We ran HSE on BiSbSe2Te [#160] and found that its theoretical direct gap Eg,dir is 0.685 eV. Experiment gives BiSbSe2Te (alloy, R-3m) a band gap of 0.26 eV (5 K, onset of infrared transmittance).

When B1 ZnO is calculated with GGA-PBEsol, the theoretical direct gap Eg,dir is 2.224 eV. In the lab, ZnO (wurtzite, P63mc) shows a band gap of 3.37 eV (bulk).

When Zn5Cd3O8 [#6] is calculated with GGA-PBEsol (remark: doubtful: the gap is so narrow that the bands may be crossed or inverted), the theoretical direct gap Eg,dir is 0.106 eV.

When a nanosheet of NbBiS2Se2 (+4.5% biaxial strain in its plane) is calculated with GGA-PBEsol, the theoretical direct gap Eg,dir is 0.768 eV.

We ran rVV10 on MoCaBa2O6 [#87] and found that its theoretical direct gap Eg,dir is 2.190 eV.

We ran HSE06@PBE on Cd4BeSe2Te3 [#8] and found that its theoretical direct gap Eg,dir is 1.327 eV.

We ran DFT-LDA on Ta2O5 [#8] (+1.5% shear strain between [001] and [010]) and found that its theoretical direct gap Eg,dir is 3.128 eV. In the lab, unstrained Ta2O5 (Amm2) shows a band gap of 4.0 eV (powder, diffuse reflectance).

When Sc3InN4 [#187] (+0.75% shear strain between [11-20] and [0001]) is calculated with HSE06+D3(BJ)-ATM, the theoretical direct gap Eg,dir is 2.186 eV.

When Ge6SeTe5 [Cm] (+2% biaxial strain in the (001) plane, other dimensions held) is calculated with HSE06@PBE, the theoretical direct gap Eg,dir is 1.084 eV.

We ran HSE06@PBE on Hg2SeTe [#3] and found that its theoretical direct gap Eg,dir is 0.917 eV.

We ran HSE06@PBE on SnCa3I8 [#156] (+0.5% biaxial strain in the (0001) plane) and found that its theoretical direct gap Eg,dir is 2.836 eV.

We ran B3LYP on CsCl-type AuCs (+2% uniaxial strain along [110]) and found that its theoretical direct gap Eg,dir is 2.635 eV.

When LaSbIn2O6 [#164] is calculated with GGA-PBE, the theoretical direct gap Eg,dir is 2.365 eV.

When MgCu2SnS4 [I-4] (-0.75% uniaxial strain along [001]) is calculated with GLLB-SC, the theoretical direct gap Eg,dir is 1.480 eV. In the lab, MgCu2SnS4 (I-4) shows a band gap of 1.55 eV (film, optical absorption).

When cubic SrTiO3 [Pm-3m] (-3% biaxial strain in the (001) plane) is calculated with GW (G0W0@PBE), the theoretical direct gap Eg,dir is 3.652 eV. In experiments on unstrained SrTiO3 (perovskite, Pm-3m), the smallest direct gap is 3.75 eV (ellipsometry).

We ran PBE0 on a nanosheet of GeBiInTe4 (-1% biaxial strain in its plane) and found that its theoretical direct gap Eg,dir is 1.679 eV.

We ran GGA-PBE on YSc2N3 [#71] (remark: doubtful: the gap is so narrow that the bands may be crossed or inverted) and found that its theoretical direct gap Eg,dir is 0.583 eV.

When Pb3S2Se [#139] (+0.5% uniaxial strain along [001]) is calculated with GGA-PBEsol, the theoretical direct gap Eg,dir is 0.164 eV.

We ran r²SCAN on Zr2PbSrO6 [#25] and found that its theoretical direct gap Eg,dir is 3.763 eV.

When Sn2SSe [#166] (on the lattice of Ge2SSe) is calculated with DFT-LDA (remark: doubtful: the gap is so narrow that the bands may be crossed or inverted), the theoretical direct gap Eg,dir is 0.166 eV.

When MoWS4 [#160] (+3% uniaxial strain along [1-100], other dimensions held) is calculated with GFN1-xTB (tight binding) (remark: doubtful: it relaxed to a cell whose proportions differ from the given one's by over 8%), the theoretical direct gap Eg,dir is 1.004 eV. As measured, unstrained Mo0.5W0.5S2 (alloy, P63/mmc) has a smallest direct gap of 1.86 eV (300 K, A exciton transition energy, exciton binding not added).

We ran RPBE on Y3CF5 [#189] (at 6 GPa) and found that its theoretical direct gap Eg,dir is 1.122 eV.

We ran PBE0 on Ge2TeSe [#160] (-3% biaxial strain in the (0001) plane) and found that its theoretical direct gap Eg,dir is 0.985 eV.

We ran GGA-PBE on a nanosheet of TiO2 (remark: doubtful) and found that its theoretical direct gap Eg,dir is 3.575 eV.